Simulation summary

A15 V3Ge (Pm-3n, No. 223), spin-unpolarized | r2SCAN meta-GGA | volume per atom: 13.3 Å^3/atom [measured: V3Ge (Pm-3n): volume 13.69 Å³/atom (diffraction)]
inverse trirutile Mn2TeO6 (P4_2/mnm, No. 136) | HSE06 hybrid DFT | largest site-resolved magnetic moment: 3.36 μ_B | μ0M: 0.00 T | energy gain of the FM state over the most stable alternative spin configuration: -30 meV per magnetic atom
lanthanum oxytelluride (I4/mmm, No. 139) | r2SCAN meta-GGA (remark: another defect is cheaper) | lowest antisite pair formation energy: 12.95 eV
LiTeBr4 (P-1, No. 2) | HSE06 hybrid DFT | calculated lowest direct bandgap: 2.28 eV | calculated electronic band gap Eg with SOC included: 2.18 eV
NiGa2Se4 (C2, No. 5) | r2SCAN meta-GGA | volume per atom: 23.8 Å^3/atom
ZrTaS4 (P2/m, No. 10) | optB86b-vdW | volume per atom: 20.6 Å^3/atom
PdZn3 (I4/mmm, No. 139) | r2SCAN meta-GGA | density: 9.05 g/cm^3 | decomposition energy ΔEd (compound minus competing phases): -11 meV per atom | E_coh: 2.50 eV atom⁻¹ | density of states at the Fermi level: 0.20 per eV per atom
LiBi9Si6O26 (P3, No. 143) | DD-r²SCANH with spin-orbit coupling | calculated energy band gap: 4.60 eV
Mg7Tl5 (Cmmm), (100) surface | r2SCAN meta-GGA | surface energy: 0.46 J m-2
(001)-oriented TaSn2 surface (Fddd, No. 70) | r2SCAN meta-GGA | vacuum work function: 4.35 eV
Mg2ZnSeS2 (Cmc2_1, No. 36) | DD-r²SCANH with spin-orbit coupling | calculated energy band gap: 4.69 eV
(11-20)-oriented Pd2BiTe surface (P-6m2, No. 187) | RPBE | vacuum work function: 4.40 eV